r2SCAN predicts that Al2 Fe3 Tc1 in Cmmm, orthorhombic has a largest atomic moment of 2.91 μB, a magnetisation of 0.00 T, a size of the spin polarisation at Fermi level of 0.00 % and a lead of parallel spins over the best other order of -21 meV per magnetic atom. r2SCAN gives TiFeSb in F-43m a largest atomic moment of 2.06 μB, a magnetisation of 0.21 T and a size of the spin polarisation at Fermi level of 85 %. PBEsol gives Fe1 Ga1 Mn4 in C2/m, monoclinic a largest atomic moment of 1.98 μB, a magnetisation of 0.00 T and a size of the spin polarisation at Fermi level of 0.00 %. r2SCAN+rVV10 gives Cs15 I48 Ta8 Tl1 in Cm, monoclinic a largest atomic moment of 0.69 μB, a magnetisation of 0.03 T and a lead of parallel spins over the best other order of 2 meV per magnetic atom. r2SCAN gives In18 Mo2 Ni1 O36 in P1, triclinic (remark: the magnetic order is undecided) a largest atomic moment of 0.61 μB, a magnetisation of 0.03 T and a lead of parallel spins over the best other order of 0.0 meV per magnetic atom. r2SCAN predicts that Ag2 Cr1 O2 in P-3m1, trigonal has a largest atomic moment of 2.30 μB, a magnetisation of 0.49 T, a size of the spin polarisation at Fermi level of 84 % and a lead of parallel spins over the best other order of 6 meV per magnetic atom. r2SCAN gives Cu16 In7 O32 V1 in C2, monoclinic (remark: the magnetic order is undecided) a largest atomic moment of 0.60 μB, a magnetisation of 0.12 T and a lead of parallel spins over the best other order of -1 meV per magnetic atom. r2SCAN predicts that Mn3 Pd7 in C2/m, monoclinic has a largest atomic moment of 4.20 μB, a magnetisation of 0.00 T, a size of the spin polarisation at Fermi level of 0.00 % and a lead of parallel spins over the best other order of -46 meV per magnetic atom. r2SCAN predicts that Ba8 La15 O32 Ti1 in C2/m, monoclinic (remark: the magnetic order is undecided) has a largest atomic moment of 0.66 μB, a magnetisation of 0.01 T and a lead of parallel spins over the best other order of 0.0 meV per magnetic atom. As measured, Cr1 O3 Sc1 (Pnma) has an ordered moment of 2.7 μB (for Cr, at 1.5 K, by neutron diffraction, on a powder). r2SCANh gives Cr1 O3 Sc1 in Pnma, orthorhombic a largest atomic moment of 2.37 μB, a magnetisation of 0.00 T and a lead of parallel spins over the best other order of -17 meV per magnetic atom. r2SCAN gives Ga1 V7 in F4_132, cubic (remark: the magnetic order is undecided) a largest atomic moment of 0.21 μB, a magnetisation of 0.15 T, a size of the spin polarisation at Fermi level of 24 % and a lead of parallel spins over the best other order of -1.6 meV per magnetic atom. r2SCANh predicts that O48 Sr24 V1 W7 in P-1, triclinic (remark: the magnetic order is undecided) has a largest atomic moment of 0.21 μB and a magnetisation of 0.01 T. r2SCAN+U gives Er2 Np1 O6 in P4_2/mnm, tetragonal (remark: 4f moments left out; the magnetic order is undecided) a largest atomic moment of 1.06 μB, a magnetisation of 0.00 T and a lead of parallel spins over the best other order of 0.0 meV per magnetic atom. r2SCAN predicts that Co4 Mn3 Si1 in I4/mmm, tetragonal has a largest atomic moment of 3.13 μB, a magnetisation of 1.70 T, a size of the spin polarisation at Fermi level of 100 % and a lead of parallel spins over the best other order of 107 meV per magnetic atom. revTPSS predicts that C4 Ca1 Cr4 in I4/m, tetragonal has a largest atomic moment of 0.49 μB, a magnetisation of 0.26 T, a size of the spin polarisation at Fermi level of 27 % and a lead of parallel spins over the best other order of 6 meV per magnetic atom. r2SCAN predicts that Bi1 Mg1 Mn1 in P2_1/m, monoclinic has a largest atomic moment of 3.92 μB, a magnetisation of 0.00 T, a size of the spin polarisation at Fermi level of 0.00 % and a lead of parallel spins over the best other order of -8 meV per magnetic atom. r2SCAN+rVV10 gives Cr3 O8 Zn3 in R-3m, rhombohedral a largest atomic moment of 2.23 μB, a magnetisation of 0.65 T, a size of the spin polarisation at Fermi level of 100 % and a lead of parallel spins over the best other order of 10 meV per magnetic atom. r2SCAN+U predicts that Fe2 K2 Na4 O5 in P4_2/mnm, tetragonal has a largest atomic moment of 3.18 μB, a magnetisation of 0.00 T and a lead of parallel spins over the best other order of -85 meV per magnetic atom. r2SCAN+U predicts that Ca8 Mo15 O32 Se1 in P1, triclinic has a largest atomic moment of 1.76 μB and a magnetisation of 0.03 T. r2SCAN+U predicts that O3 Sc1 Ti1 in R-3, rhombohedral has a largest atomic moment of 0.67 μB, a magnetisation of 0.00 T and a lead of parallel spins over the best other order of -1 meV per magnetic atom. r2SCAN predicts that orthorhombic TbMnO3 (remark: 4f moments left out) has a largest atomic moment of 3.23 μB, a magnetisation of 0.00 T and a lead of parallel spins over the best other order of -6 meV per magnetic atom. r2SCAN gives FeAl2O4 spinel a largest atomic moment of 3.24 μB, a magnetisation of 0.00 T and a lead of parallel spins over the best other order of -25 meV per magnetic atom. r2SCAN predicts that Cr1 Pt12 Ti3 in P4/mmm, tetragonal (remark: the magnetic order is undecided) has a largest atomic moment of 3.40 μB, a magnetisation of 0.17 T, a size of the spin polarisation at Fermi level of 29 % and a lead of parallel spins over the best other order of 1 meV per magnetic atom. r2SCAN gives Fe1 Lu12 O28 Ta3 in C2, monoclinic (remark: the magnetic order is undecided) a largest atomic moment of 2.32 μB, a magnetisation of 0.06 T and a lead of parallel spins over the best other order of -1 meV per magnetic atom. r2SCAN+U predicts that hexagonal FeInO3 has a largest atomic moment of 3.84 μB, a magnetisation of 0.00 T and a lead of parallel spins over the best other order of -190 meV per magnetic atom. r2SCAN+U predicts that mawbyite (PbFe2(AsO4)2(OH)2) has a largest atomic moment of 3.99 μB, a magnetisation of 0.00 T and a lead of parallel spins over the best other order of -30 meV per magnetic atom. Measurements on B1 Ce1 Co4 (P6/mmm) find a saturation moment per atom of 0.183 μB (B1 Ce1 Co4 type). r2SCAN predicts that B1 Ce1 Co4 in P6/mmm, hexagonal has a largest atomic moment of 1.90 μB, a magnetisation of 0.51 T and a size of the spin polarisation at Fermi level of 58 %. r2SCANh gives Ag16Ga7Al8VS32 in I-4 (remark: the magnetic order is undecided) a largest atomic moment of 1.69 μB and a magnetisation of 0.02 T. r2SCAN+U predicts that Li2 Mn1 O4 Zr1 in I-4m2, tetragonal has a largest atomic moment of 4.15 μB, a magnetisation of 0.00 T and a lead of parallel spins over the best other order of -47 meV per magnetic atom. HSE06 predicts that Ba7BiNb4V4O24 in P1 has a largest atomic moment of 2.03 μB, a magnetisation of 0.11 T and a lead of parallel spins over the best other order of -15 meV per magnetic atom. r2SCAN gives Li3 Ni8 Y1 in R3m, rhombohedral (remark: the magnetic order is undecided) a largest atomic moment of 0.34 μB, a magnetisation of 0.00 T, a size of the spin polarisation at Fermi level of 0.00 % and a lead of parallel spins over the best other order of -2 meV per magnetic atom. r2SCAN gives Fe8 V1 Zr3 in P3m1, trigonal a largest atomic moment of 2.62 μB, a magnetisation of 0.92 T and a size of the spin polarisation at Fermi level of 16 %.